Calculated properties

Crystal	Symmetry	Case	Functional	Remark	Result	expt.
layered MnLiO<sub>2</sub>	-	-	MACE-MPA-0 (machine-learned potential)	not the ground state; without LO-TO splitting	highest phonon wavenumber at q = 0 (without LO–TO splitting) 558 cm-1	MnLiO2 (Pmmn): highest zone-centre phonon = 657 cm⁻¹ (powder, Raman)
SnPbZn2SeTe3	Pm	on the lattice of SnPbCd2SeTe3	HSE06	-	calculated direct band gap 0.896 eV	-